compound; space group; case; experimental value; theory; remark; result
BaAgAsTe3; P21/m; (110) surface, 7.8 Å film; -; DFT-HSE06; -; specific surface energy 0.21 J/m2
TiFe2Ir; F-43m; neutral Fe vacancy (next to 4 Fe and 4 Ti), 32-atom cell; -; DFT-PBEsol; -; "mean density of states in a window of roughly ±0.4 eV centred on E_F 0.608 states/eV per atom; spin polarization P close to the Fermi level -19.55 %; net μ_spin per cell 36.69 μ_B; largest single-site spin moment (m_max) 2.865 μ_B"
F6HgRbSc; P312, No. 149; -; -; DFT-HSE06; -; "calculated widest gap in the density of states around E_F 5.405 eV; calculated highest occupied to lowest unoccupied eigenvalue gap 5.405 eV"
MgZrPdAg; F-43m; (110) surface, 18.6 Å film; -; TM; -; work function Φ 3.91 eV
ordered Na0.8Li0.2I; Immm, No. 71; (100) face, 8.9-Å-thick slab; -; optB88-vdW; -; ionization potential 5.57 eV
IMo2SSe6Ta2; Pm, No. 6; near configuration; -; DFT-r2SCAN; doubtful: the average over energy may be far from the value at the Fermi level itself, and can even change the other way; mean density of states in a window of roughly ±0.4 eV centred on E_F 0.350 states/eV per atom
AgRb5Sb2; R-3m, No. 166; V_Ag⁰ defect, supercell of 32 atoms; -; DFT-r2SCAN; -; "net μ_spin per cell 0.999 μ_B; largest single-site spin moment (m_max) 0.157 μ_B"
Bi2CaSn2; Cmcm, No. 63; (001) face, 9.2-Å-thick slab; -; SG4; -; mean density of states in a window of roughly ±0.2 eV centred on E_F 0.468 states/eV per atom
ordered In0.125Ga0.375Al0.5As; Cm, No. 8; -; -; r2SCAN+D3(BJ)+SOC; -; "calculated widest gap in the density of states around E_F 0.874 eV; calculated highest occupied to lowest unoccupied eigenvalue gap 0.874 eV"
In3Pd; Cmcm, No. 63; -; -; N12; doubtful: it relaxed to a cell whose proportions differ from the given one's by over 8%; formation energy -0.31 eV per atom
hafnium disilicide; P6_222, No. 180; -; -; MS-B86bl; doubtful: it includes the strain energy of another functional's geometry; formation energy -0.45 eV per atom
BiOSc2; P4/nmm, No. 129; (001) face, 8.3-Å-thick slab; -; DFT-r2SCAN; -; "mean nearest-neighbour (NN) spacing 2.321 Å; film thickness (nucleus to nucleus) 5.708 Å; smallest interatomic separation 2.050 Å"
BGa4P5; R3m, No. 160; -; -; DD-RSH-CAM; -; "calculated widest gap in the density of states around E_F 1.536 eV; calculated highest occupied to lowest unoccupied eigenvalue gap 1.536 eV"
Cr7Mo6; R-3m, No. 166; (10-11) face, 12.3-Å-thick slab; -; DFT-PBEsol; -; "mean nearest-neighbour (NN) spacing 2.400 Å; film thickness (nucleus to nucleus) 11.12 Å; smallest interatomic separation 2.142 Å"
chromium nitride; I4/mmm, No. 139; -; -; PBEsol+DMFT; -; "highest long-lived on-site d-electron moment in the paramagnetic (PM) phase 2.738 μ_B; largest instantaneous d-shell moment m_inst 2.970 μ_B"
MoTa3; Fm-3m, No. 225; V_Ta⁰ defect (next to 8 Ta), 32-atom host supercell, Ta-rich regime; -; TPSS; doubtful: it includes the strain energy of another functional's geometry; formation enthalpy 2.95 eV
delta′-niobium nitride; -; -; NbN (δ, cubic, Fm-3m): band gap = 0 eV (a metal, no gap); HSE12; -; calculated band gap 0.00 eV
Ge6Mn6Zr; P6/mmm, No. 191; -; volume = 14.27 Å³/atom (diffraction); PET-OMat-S (machine-learned potential); -; atomic volume 14.2 A^3/atom
In3Pt2Y2; C2/m, No. 12; -; -; DFT (LDA); -; mean density of states in a window of roughly ±0.2 eV centred on E_F 0.715 states/eV per atom
LaRbS2; R-3m, No. 166; (11-20) face, 4.3-Å-thick slab; -; DFT-PBEsol; -; specific surface energy 0.53 J/m2
PdAl; P213; Pt substituting for Pd, 1 in 16; -; DFT-r2SCAN; -; substitutional energy -0.46 eV
In2O5Sr2; C2/m, No. 12; (100) face, 14.4-Å-thick slab; -; DFT-r2SCAN; -; conduction band minimum below the vacuum level 2.26 eV
Cl5Fr2OW; I4mm, No. 107; (100) face, 14.3-Å-thick slab; -; DFT-r2SCAN; -; "mean nearest-neighbour (NN) spacing 2.514 Å; film thickness (nucleus to nucleus) 14.03 Å; smallest interatomic separation 1.703 Å"
RuPtNi2; I-4m2; (100) surface, 7.3 Å film; -; MVS; -; work function Φ 5.09 eV
Hf5ZrVN7; R3m; C substituting for N (site 5 of 7), 4.76% C; -; DFT (LDA); doubtful; net μ_spin per cell 0.003 μ_B
InNSc2; P6_3/mmc, No. 194; (10-10) face, 14.0-Å-thick slab; -; r2SCAN+SOC; -; mean density of states in a window of roughly ±0.2 eV centred on E_F 0.635 states/eV per atom
ordered InGaS2.5Se0.5; C2, No. 5; (100) face, 18.6-Å-thick slab; -; DFT-PBEsol; doubtful: the cells may differ in a second way, such as a distortion that only some of them made, so their differences needn't come from the stated change; calculated direct band gap 0.958 eV
La4RhPd; P4/mcc; neutral La vacancy, 24-atom cell; -; DFT-PBEsol; -; mean density of states in a window of roughly ±0.4 eV centred on E_F 1.135 states/eV per atom
AgAuPtZn; P4mm, No. 99; Ni_Pt defect, site fraction 1/8; -; DFT (LDA); -; mean density of states in a window of roughly ±0.4 eV centred on E_F 0.308 states/eV per atom
BiK6Na6Sb3; Cm, No. 8; -; -; SG4; doubtful: it includes the strain energy of another functional's geometry; mixing enthalpy with respect to P3m1 K3Na3Bi2 and P3m1 K3Na3Sb2 -0.167 meV/atom
AlCNb2 MAX phase; P6_3/mmc, No. 194; W_Al defect, site fraction 1/8; -; TASK; -; mean density of states in a window of roughly ±0.4 eV centred on E_F 0.370 states/eV per atom
In3Ru; Pnma, No. 62; (100) face, 7.3-Å-thick slab; -; DFT-HSE06; doubtful: it includes the strain energy of another functional's geometry; specific surface energy 1.30 J/m2